When α-tantalum metal is calculated with EAM (force field), the average volume per atom is 18 A^3/atom. As measured, Ta (Im-3m) has a volume of 18.06 Å³/atom (diffraction).

When RuVSi (F-43m, cubic) is calculated with PBEsol, the C44 is 45.14 GPa, the intraband plasma frequency ω_p (isotropic average) is 4.331 eV, the (ρλ)_avg over directions is 7.393 10⁻¹⁶ Ω m², the Poisson's ratio (Voigt–Reuss–Hill average) is 0.410, the longitudinal wave velocity of the polycrystalline aggregate is 6.135 km s⁻¹ and the speed of sound (shear waves, polycrystal) is 2.390 km s⁻¹.

When ZrHfC (R3m, rhombohedral) is calculated with PBEsol, the N(E) within ~0.2 eV of E_F is 0.499 states/eV per atom, the ⟨v_F⟩ is 3.923 10⁵ m/s, the polycrystalline shear modulus in the Voigt-Reuss-Hill approximation is 76.10 GPa, the E_VRH is 192.7 GPa, the C11 is 295.4 GPa and the C12 is 70.42 GPa.

When K2NiF4-type cesium tetrachlorocadmate (I4/mmm, tetragonal) is calculated with PBEsol, the m_h* (harmonic average over directions) is 0.755 m₀.

We ran r2SCAN on Al3Ag (P-3m1, trigonal) and found that its average volume per atom is 16 A^3/atom.

When YAg2 (I4/mmm) (on the lattice of ScAg2) is calculated with rSCAN, the theoretical band-gap energy is 0.0 eV.

When RuHf2C (P6_3/mmc, hexagonal) is calculated with PBEsol, the formation enthalpy is -0.6 eV/atom.

When L10 ZnPd is calculated with LDA, the (ρλ)_avg over directions is 10.56 10⁻¹⁶ Ω m², the ρ_0λ within the basal plane is 14.04 10⁻¹⁶ Ω m², the ρλ figure of merit for c-axis transport is 7.068 10⁻¹⁶ Ω m², the Poisson's ratio (Voigt–Reuss–Hill average) is 0.355, the longitudinal wave velocity of the polycrystalline aggregate is 5.012 km s⁻¹ and the speed of sound (shear waves, polycrystal) is 2.376 km s⁻¹.

We ran SCAN on NbC (niobium monocarbide) (P6_3/mmc, hexagonal) (remark: doubtful) and found that its ⟨v_F⟩ is 4.433 10⁵ m/s.

We ran PBEsol on hcp zinc (+4.5% (11-20) biaxial strain, out-of-plane dimension fixed) and found that its N(E) within ~0.2 eV of E_F is 0.234 states/eV per atom, its ⟨v_F⟩ is 13.10 10⁵ m/s, its intraband plasma frequency ω_p (isotropic average) is 8.998 eV, its (ρλ)_avg over directions is 9.079 10⁻¹⁶ Ω m² and its mean biaxial stress (tension positive) is 7.138 GPa. As measured, unstrained Zn (P63/mmc) has a plasma energy of 10 eV.

When MoW2Ta (F-43m, cubic) is calculated with PET-OMAD-S (machine-learned potential), the average volume per atom is 16 A^3/atom.

We ran PBEsol on Au5Ca (F-43m, cubic) and found that its formation enthalpy is -0.4 eV/atom.

We ran LDA on PbMg3S4 (Pm-3m, cubic) and found that its N(E) within ~0.4 eV of E_F is 0.041 states/eV per atom.

When cooperite (platinum monosulfide) (-0.75% axial strain in the [001] direction) is calculated with LDA, the elastic strain energy is 0.654 meV per atom and the stress along the uniaxial loading direction (positive for tension) is -1.497 GPa.

We ran r2SCAN on TaWN2 (P3m1, trigonal) (with the lattice vectors of WMoN2) and found that its ρ_0λ within the basal plane is 9.028 10⁻¹⁶ Ω m² and its ρλ figure of merit for c-axis transport is 13.17 10⁻¹⁶ Ω m².

We ran PBEsol on rock-salt ScN (Fm-3m) and found that its Poisson's ratio (Voigt–Reuss–Hill average) is 0.190, its longitudinal wave velocity of the polycrystalline aggregate is 9.971 km s⁻¹, its speed of sound (shear waves, polycrystal) is 6.166 km s⁻¹ and its Debye temperature derived from elastic moduli is 906.7 K. When ScN (Fm-3m) is measured, the Debye temperature is 721 K.